GGA-PBEsol gives Ga1 La1 O4 Sr1 (I4mm, No. 107) (under uniaxial strain of -1% in the [110] direction) (remark: without LO-TO splitting) a highest optical phonon frequency at Γ of 666 1/cm. Experiment gives unstrained Ga1 La1 O4 Sr1 (alloy, I4/mmm) a highest zone-centre phonon of 663.2 cm⁻¹ (300 K, infrared reflectance fit).

PBE+D3(BJ) predicts that Hf4 S2 Se3 Te3 (P3m1, No. 156) (under uniaxial strain of -2% in the [1-100] direction) has a N(E) within ~0.4 eV of EF of 0.213 states/eV per atom, a total energy per atom referenced to zero strain of 2.897 meV atom⁻¹ and an axial stress under uniaxial loading (tensile positive) of -1.786 GPa.

GGA-PBE predicts that AlB2-type VB2 (remark: without LO-TO splitting) has a highest optical phonon frequency at Γ of 922 1/cm.

GGA-PBEsol gives Co1 Cu1 Ge2 La1 (I-4m2, No. 119) a ΔHf of -0.56 eV per atom.